orthorhombic perovskite neodymium scandate / HSE06 (remark: 4f levels left out) / calculated minimum direct band gap: 6.15 eV [expt.: NdScO3 (Pnma): band gap 5.52 eV (film, ellipsometry)]
GeTe2 (I-42d) / r²SCAN+rVV10 / ρ: 5.36 g/cm^3 / energy relative to the most stable decomposition products: 25 meV per atom / atomization energy per atom: 3.04 eV/atom
orthorhombic lithium oxide (No. 62) / diffusion Monte Carlo on cohesion (with LDA's fixed nodes, against r²SCAN) / cohesive energy correction ΔE_coh from diffusion quantum Monte Carlo: 0.04 eV/atom
CaAl2Si2-type Mg₂BaAs₂ (No. 164) / AFQMC on cohesion (with the RPA's size correction) / AFQMC atomization energy per atom: 3.322 eV/atom / relative correlation contribution to the cohesive energy: 40 %
orthorhombic V₃SrO₇ (No. 59), double counting: fixed, bands: r2scan, kelvin: 600 / r²SCAN+DMFT at 600 K with a fixed double counting, paramagnetic / largest long-lived local moment along one axis in paramagnetic DMFT: 1.00 μ_B / largest single-axis instantaneous local moment from dynamical mean-field theory: 1.62 μ_B
triclinic Sr₂P₄O₁₂·6H₂O (No. 2), (001) surface / r²SCAN+rVV10 / γ_surf: 0.4 J/m^2
tetragonal V₃B₂ (No. 127) / r2SCAN / mean atomic volume: 10 Å3/atom [expt.: volume 10.02 Å³/atom (diffraction)]
orthorhombic CrFeMgO₄ (No. 74) / r²SCAN+U / magnetic moment per atom: 0.3 μ_B/atom